First-principles data

crystal & space group & case & experimental value & functional & remark & result \\
\hline
MgSO$_{4}$ (magnesium sulphate) & Cmcm, #63 & - & - & HSE06@PBE & - & calculated minimum direct energy gap 7.761 eV \\
PtSe$_{2}$ (platinum diselenide) & - & sheet, biaxial strain ε$_{∥}$ = -1% & - & GFN1-xTB (tight binding) & - & elastic strain energy 1.745 meV per atom; average in-plane stress σ$_{2D}$ (+ tensile, − compressive) -0.708 N/m \\
Cu$_{4}$In$_{3}$GaO$_{8}$ (copper indium gallium oxide) & P2/m, #10 & uniaxial strain ε = +3% along [100] & - & GGA-PBEsol & - & cell parameter a 5.762 Å; b 3.194 Å; c-axis lattice parameter 11.45 Å; D$_{calc}$ 6.275 g/cm^3; avg. NN distance r$_{NN}$ 1.904 Å; smallest first-neighbour distance of gallium 2.036 Å \\
MoSeS (molybdenum sulfide selenide) & C2/m, #12 & -2% isotropic strain within the (100) plane & - & r²SCAN+D3(BJ) & - & harmonic average of the effective mass of holes over crystal directions 0.964 mₑ; elastic strain energy 13.17 meV per atom; average in-plane stress (tensile positive) -5.476 GPa \\
NaKH$_{2}$O$_{2}$ & Pm, #6 & - & - & PBE+D3 & - & calculated minimum direct energy gap 2.944 eV \\
NaBiTi$_{2}$O$_{6}$ (bismuth sodium titanate) & C2/m, #12 & +2% isotropic strain within the (100) plane & - & GGA-PBE & doubtful & harmonic average of the effective mass of holes over crystal directions 1.161 mₑ \\
SnF2 & P42/mnm & - & - & PET-OMat-S (machine-learned potential) & - & E − E(P41212) 77.18 meV per atom \\
ZrMoN$_{2}$ (zirconium molybdenum nitride) & P-3m1, #164 & - & - & GGA-PBE & - & cell parameter a 2.967 Å; c-axis lattice parameter 5.831 Å; D$_{calc}$ 8.040 g/cm^3; avg. NN distance r$_{NN}$ 2.226 Å \\
LiCaVF$_{6}$ (lithium calcium vanadium fluoride) & P-31c, #163 & same cell size and shape as LiCaInF$_{6}$ & - & GGA-PBE & - & calculated VBM–CBM gap 0.28 eV \\
alpha-PbO2-type SnO2 & Pbcn & - & SnO2 (Pbcn): band gap = 3.74 eV (film, optical transmission) & PBE0@PBE & - & calculated minimum direct energy gap 3.708 eV \\
ScAlO$_{3}$ (scandium aluminate) & R3m, #160 & - & - & MACE-MPA-0 (machine-learned potential) & - & heat of formation -3.40 eV atom⁻¹ \\
2H-silicon carbide & - & at 12 GPa, starting from the wurtzite structure & SiC (phase not stated) at ambient pressure: static permittivity = 9.6 (300 K) & GGA-PBEsol & - & static relative permittivity 10.4 \\
Na3Cl2F & I4/mmm & - & - & MS2 & - & calculated minimum direct energy gap 5.594 eV \\
orthorhombic perovskite rubidium niobate & - & under biaxial strain of -4.5% in the (001) plane, other dimensions fixed & - & GGA-PBEsol & without LO-TO splitting & top zone-centre optical mode 633 cm^-1 \\
Li$_{4}$Mn$_{3}$NiO$_{8}$ (lithium manganese nickel oxide) & C2/m, #12 & - & - & PBE+U & - & volume 9.2 A^3/atom \\
rock-salt cerium antimonide & - & under biaxial strain of +2% in the (001) plane, other dimensions fixed & - & GGA-PBEsol & - & avg. NN distance r$_{NN}$ 3.128 Å; smallest first-neighbour distance of cerium 3.128 Å; longest Ce bond length in the first coordination shell 3.191 Å \\
TiTaSi$_{2}$ (titanium tantalum silicide) & Immm, #71 & +1% isotropic strain within the (010) plane & - & MACE-MPA-0 (machine-learned potential) & - & volume 15.2 A^3/atom \\
LiSr2ReO6 & P4/mmm & P4/mmm order with 67% unlike pairs & - & r²SCAN+rVV10 & - & volume 12.0 A^3/atom \\
WS3 & P6/mmm & - & - & GGA-PBE & - & density of states N(E) averaged over approximately E$_{F}$ ± 0.4 eV 0.538 states/eV per atom \\
RuCoNi$_{2}$Si$_{8}$ (ruthenium cobalt nickel silicide) & Cm, #8 & - & - & GGA-PBE & - & heat of formation -0.39 eV atom⁻¹ \\
L10 NiFe & P4/mmm & - & Fe0.5Ni0.5 (alloy, Fm-3m): saturation moment per atom = 1.56 μB (single crystal, 300 K, disordered, volume magnetization) & LDA & - & total magnetic moment per atom 1.57 μ_B/atom \\
BiSbO$_{4}$ (bismuth antimonate) & Cmmm, #65 & - & - & MACE-MPA-0 (machine-learned potential) & - & lowest optical-branch frequency at the BZ center (negative for an imaginary mode) 82.71 cm^-1 \\
AgBiCl$_{4}$ (silver bismuth chloride) & - & sheet & - & LAK & - & electron affinity χ 4.65 eV \\
Li (lithium metal) & Fm-3m, #225 & - & - & GGA-PBE & - & density of states N(E) averaged over approximately E$_{F}$ ± 0.2 eV 0.481 states/eV per atom; average Fermi velocity 8.344 10⁵ m/s \\
MgSnO$_{2}$ (magnesium tin oxide) & P4/nmm, #129 & - & - & GGA-PBE & - & heat of formation -1.81 eV atom⁻¹ \\
VMoO5 & - & sheet, -2% uniaxial strain in its plane, at right angles to a shortest lattice vector & - & r²SCAN & - & IP 6.31 eV \\
HfSi4C5 & P3m1 & - & - & PET-OMat-S (machine-learned potential) & - & heat of formation -0.13 eV atom⁻¹ \\
NbTe$_{2}$ (niobium ditelluride) & R3m, #160 & - & NbTe2 (C2/m): density = 7.6 g/cm³ & rev-vdW-DF2 & - & D$_{calc}$ 7.276 g/cm^3; avg. NN distance r$_{NN}$ 2.803 Å; cell parameter a 3.666 Å; c-axis lattice parameter 20.48 Å; mean Nb-site bond distance (CN = 6) 2.804 Å \\
WMoSe$_{4}$ (tungsten molybdenum selenide) & P-6m2, #187 & +0.8% isotropic strain within the (0001) plane & - & PBE+D3(BJ) & - & cell parameter a 3.306 Å; c-axis lattice parameter 12.72 Å; D$_{calc}$ 8.219 g/cm^3; avg. NN distance r$_{NN}$ 2.537 Å; smallest first-neighbour distance of tungsten 2.541 Å; longest W bond length in the first coordination shell 2.541 Å \\
SnMg$_{2}$Se$_{6}$S & - & sheet & - & vdW-DF & doubtful & IP 6.29 eV \\
CoCl2 & P-3m1 & - & CoCl2 (R-3m): ordered moment = 3.15 μB (for Co, 4.2 K) & LDA & - & largest atomic spin magnetic moment 2.398 μ_B \\
wurtzite gallium(III) phosphide & - & - & GaP (F-43m): electron mass = 0.25 m_e (n-type, cyclotron mass, B along [100], pulsed-field cyclotron resonance) & r²SCAN & doubtful & electron effective mass m* 0.19 mₑ \\